Computed values

rhombohedral Au₃AgO₂ in R-3m, No. 166, +1.5% biaxial strain parallel to (0001)
functional: GGA-PBEsol
lattice constant a: 6.086 Å
lattice constant c: 9.742 Å
density: 11.65 g/cm³
mean distance to the nearest neighbour: 2.059 Å
shortest distance from Ag to its first shell of neighbours: 2.250 Å
longest distance from Ag to its first shell of neighbours: 2.250 Å

tetragonal BaMn₂As₂ (barium manganese arsenide) in I4/mmm, No. 139, pressure: 20 GPa
functional: GGA-PBEsol
lattice constant a: 3.654 Å
lattice constant c: 12.32 Å
density: 8.018 g/cm³
mean distance to the nearest neighbour: 2.454 Å
mean distance from the Mn site to its 4 nearest neighbours: 2.295 Å

CdZnSn4O10 in Amm2, -2% biaxial strain in the (010) plane
functional: r²SCAN
lattice constant a: 10.33 Å
lattice constant b: 4.018 Å
lattice constant c: 10.32 Å
density: 6.299 g/cm³
mean distance to the nearest neighbour: 2.021 Å
shortest distance from Cd to its first shell of neighbours: 2.122 Å

orthorhombic ordered Sn₀.₄Ge₀.₃Si₀.₃ in Imm2, No. 44, ε_[001] = +1.5%, uniaxial
functional: GGA-PBE
lattice constant a: 4.221 Å
lattice constant b: 4.254 Å
lattice constant c: 30.78 Å
density: 4.669 g/cm³
mean distance to the nearest neighbour: 2.571 Å
shortest distance from Si to its first shell of neighbours: 2.499 Å

trigonal ordered AlP₀.₅As₀.₅ in P3m1, No. 156, +1% biaxial strain parallel to (0001)
functional: GGA-PBE
lattice constant a: 4.003 Å
lattice constant c: 6.484 Å
density: 2.950 g/cm³
mean distance to the nearest neighbour: 2.421 Å
shortest distance from As to its first shell of neighbours: 2.465 Å
longest distance from As to its first shell of neighbours: 2.488 Å

monoclinic CoGd₂Si₂ in C2/m, No. 12
functional: PBE+U
lattice constant a: 10.70 Å
lattice constant b: 4.148 Å
lattice constant c: 10.09 Å
β of the conventional cell: 119.5 °
observed: a = 10.561, b = 4.162, c = 10.077 Å (on the paper's own axes)

Li3SeS2 in P4/mmm
functional: GGA-PBE
lattice constant a: 2.948 Å
lattice constant c: 10.99 Å
density: 2.849 g/cm³
mean distance to the nearest neighbour: 2.685 Å
shortest distance from Se to its first shell of neighbours: 2.948 Å
longest distance from Se to its first shell of neighbours: 3.004 Å

R8 silicon, pressure: 7.5 GPa
functional: GGA-PBE
lattice constant a: 9.231 Å
lattice constant c: 5.490 Å
density: 2.763 g/cm³
mean distance to the nearest neighbour: 2.323 Å
shortest distance from Si to its first shell of neighbours: 2.323 Å
longest distance from Si to its first shell of neighbours: 2.402 Å
observed: Si (cubic, Fd-3m) at ambient pressure: density 2.33 g/cm³ (298 K)

orthorhombic NbTa₂N₃ in Pmc2₁, No. 26, +1.5% biaxial strain parallel to (100)
functional: GGA-PBE
lattice constant a: 2.904 Å
lattice constant b: 9.198 Å
lattice constant c: 5.314 Å
density: 11.63 g/cm³
mean distance to the nearest neighbour: 2.105 Å
shortest distance from N to its first shell of neighbours: 2.054 Å

trigonal ordered WS₁.₅Se₀.₅ in P3m1, No. 156, +1% biaxial strain parallel to (0001)
functional: PBE+D3(BJ)
lattice constant a: 3.216 Å
lattice constant c: 12.26 Å
density: 8.211 g/cm³
mean distance to the nearest neighbour: 2.436 Å
shortest distance from S to its first shell of neighbours: 2.412 Å
longest distance from S to its first shell of neighbours: 2.421 Å

Ruddlesden–Popper Ti₃La₂Li₂O₁₀, pressure: 4 GPa
functional: GGA-PBEsol
lattice constant a: 3.823 Å
lattice constant c: 25.55 Å
density: 5.293 g/cm³
mean distance to the nearest neighbour: 1.961 Å
observed: Ti3La2Li2O10 (I4/mmm) at ambient pressure: a = 3.83, c = 26.56 Å (powder X-ray diffraction)

monoclinic ordered Ge₀.₂₅Si₀.₇₅O₂ in C2, No. 5, -1.5% biaxial strain parallel to (001)
functional: GGA-PBEsol
lattice constant a: 7.001 Å
lattice constant b: 6.997 Å
lattice constant c: 6.996 Å
density: 2.761 g/cm³
mean distance to the nearest neighbour: 1.634 Å
shortest distance from O to its first shell of neighbours: 1.620 Å